Simulation summary

[BEEF-vdW] Ba2Ga4Te5Se3 in Pm: volume = 35 Å³ per atom
[DFT (PBEsol)] GaSb in R-3m, -1% uniaxial strain along [0001]: volume = 29 Å³ per atom
[OFR2] NbNi2Mg in P4/mmm: volume = 15 Å³ per atom
[DFT (r2SCAN)] VNb2 in Cmmm: volume = 17 Å³ per atom
[DFT (r2SCAN)] Ag3ZnIn2 in P4/mmm: volume = 19 Å³ per atom
[DFT (r2SCAN)] HfO2 in Pmn21: volume = 11 Å³ per atom [measured: HfO2 (P21/c): volume 11.53 Å³/atom (diffraction)]
[SevenNet-0 (machine-learned potential)] PdGaO2 in R-3m: volume = 12 Å³ per atom
[PET-OMAD-S (machine-learned potential)] LaMo2Sn2C in P4/mmm: volume = 19 Å³ per atom